DFT results

When hexagonal close-packed Pd (initial structure: hcp) is calculated with PBE, the V/N is 15.4 Å³ per atom. When Pd (Fm-3m) is measured, the volume is 14.75 Å³/atom (diffraction).